Computed values

With DFT-PBE, we obtain for tetragonal ZrO₂ a cell volume per atom of 11.5 A^3/atom. Measurements on ZrO2 (P42/nmc) find a volume of 11.13 Å³/atom (diffraction).

Calculations on tetragonal Ca (No. 139) with DFT-r2SCAN yield a cell volume per atom of 43.3 A^3/atom. Experimentally, Ca (Fm-3m) has a volume of 43.93 Å³/atom (298 K, diffraction).

Calculations on double perovskite RuLa₂NaO₆ with DFT-PBE yield a cell volume per atom of 13.7 A^3/atom. In experiments on it, the volume is 13.24 Å³/atom (diffraction).

Calculations on orthorhombic ZnMnGe (No. 62) with DFT-r2SCAN yield a cell volume per atom of 16.0 A^3/atom.

With DFT-PBE, we obtain for NaB2F7 (Cc) a cell volume per atom of 15.2 A^3/atom.

With r2SCAN+U, we obtain for orthorhombic Nb₂CeO₆ (No. 62) a cell volume per atom of 13.0 A^3/atom.

Calculations on rhombohedral MgKP₃O₉ (No. 146) with DFT-r2SCAN yield a cell volume per atom of 15.0 A^3/atom. When MgKP3O9 (P-6c2) is measured, the volume is 13.19 Å³/atom (diffraction).

With DFT-PBE, we obtain for BaMnO2 (P3121) a cell volume per atom of 17.0 A^3/atom.